First-principles data

With PET-OMAD-S (machine-learned potential), we obtain for B5P3AsSb in No. 160 a ΔE_f of -0.11 eV per atom.
With PBE+D3(BJ), we obtain for Cs2AgInCl6 double perovskite in Fm-3m a ΔE_f of -1.68 eV per atom.
Calculations on La2ZnSnO6 in No. 225 with MACE-MPA-0+D3(BJ) (machine-learned potential) yield a ΔE_f of -2.59 eV per atom.
Calculations on SnPb3SSe2Te in No. 25 with RPBE (remark: doubtful: it includes the strain energy of another functional's geometry) yield a ΔE_f of -0.41 eV per atom.
Calculations on tungsten triselenide in No. 129 with PBE+D3(BJ) yield a ΔE_f of 0.28 eV per atom.
With PBEsol, we obtain for LiCoF4 in P21/c (spins ferromagnetic) (remark: doubtful: it includes the strain energy of another functional's geometry) a ΔE_f of -2.11 eV per atom.
With r2SCAN, we obtain for LuYAl2O6 in No. 123 (remark: doubtful: it includes the strain energy of another functional's geometry) a ΔE_f of -3.54 eV per atom.
Calculations on CuAlCr2S6 in No. 146 with PBE (remark: doubtful: it includes the strain energy of another functional's geometry) yield a ΔE_f of -0.58 eV per atom.
Calculations on Zn3Se2Te in No. 156 with PET-MAD-S 1.6 (machine-learned potential) yield a ΔE_f of -0.75 eV per atom.
Measurements on InSb (F-43m) find a formation enthalpy of -30.5 kJ/mol. With PBE, we obtain for beta-tin-type InSb in I-4m2 a ΔE_f of 0.00 eV per atom.
Calculations on Cd2ZnS2Se in No. 156 with PBE+D3(BJ) yield a ΔE_f of -0.66 eV per atom.
When PtSi (Pnma) is measured, the formation enthalpy is -120 kJ/mol (298.15 K). With PET-OMAD-S (machine-learned potential), we obtain for platinum monosilicide in No. 216 a ΔE_f of -0.32 eV per atom.
With r2SCAN, we obtain for Ni5Hg4Ga in P4/m a ΔE_f of 0.10 eV per atom.
With TPSS, we obtain for Ru2Ir in No. 15 (remark: doubtful: it includes the strain energy of another functional's geometry) a ΔE_f of -0.03 eV per atom.
Calculations on Ti4GeCSn2 in No. 6 with PET-OMat-S (machine-learned potential) yield a ΔE_f of -0.07 eV per atom.
With LDA, we obtain for ordered Ta0.4Nb0.6N in No. 166 a ΔE_f of -1.59 eV per atom.
With PBE+D4, we obtain for MgCd3Zn2O6 in P3m1 (P3m1 order with 0% unlike pairs) (remark: doubtful: it includes the strain energy of another functional's geometry) a ΔE_f of -1.43 eV per atom.
Calculations on CSiO4 in No. 44 with MACE-MPA-0+D3(BJ) (machine-learned potential) yield a ΔE_f of -1.89 eV per atom.
Calculations on CuHgI4 in P-4m2 with r²SCAN+rVV10 yield a ΔE_f of -0.48 eV per atom.
Calculations on a sheet of BiInSeTe2 with MACE-MPA-0 (machine-learned potential) yield a ΔE_f of -0.32 eV per atom.
Calculations on Li2MgPb in Fm-3m with LDA yield a ΔE_f of -0.34 eV per atom.
With PET-MAD-S 1.6 (machine-learned potential), we obtain for Y2AlP3 in P-6m2 a ΔE_f of -1.14 eV per atom.
Calculations on silver aluminum ditelluride in No. 156 with LDA (remark: doubtful: it includes the strain energy of another functional's geometry) yield a ΔE_f of -0.18 eV per atom.
With PBE, we obtain for W7CrN8 in P3m1 (remark: doubtful: it includes the strain energy of another functional's geometry) a ΔE_f of -0.22 eV per atom.